CoNi$_{2}$Si$_{6}$ (Immm) (ε_[010] = +1%, uniaxial) was studied in DFT (LDA), where its electronic density of states near the Fermi level (within about 0.2 eV) equals 0.156 states/eV per atom.
cubic BaMoO$_{3}$ was studied in DFT (PBE) (remark: doubtful: it includes the strain energy of another functional's geometry), where its ΔH$_{f}$ equals -2.35 eV/atom. In the lab, it shows a formation enthalpy of -1228 kJ/mol (cubic perovskite, powder, 298.15 K, oxygen bomb calorimetry).
Within MACE-MPA-0 (machine-learned potential), AuCuZn2Si2 (F222) is found to have an atomic volume of 15.7 Å3/atom.
MnVAs2Br2 (Pm) (at 1 GPa) was studied in DFT (PBE), where its magnetization M equals 0.64 μB/atom.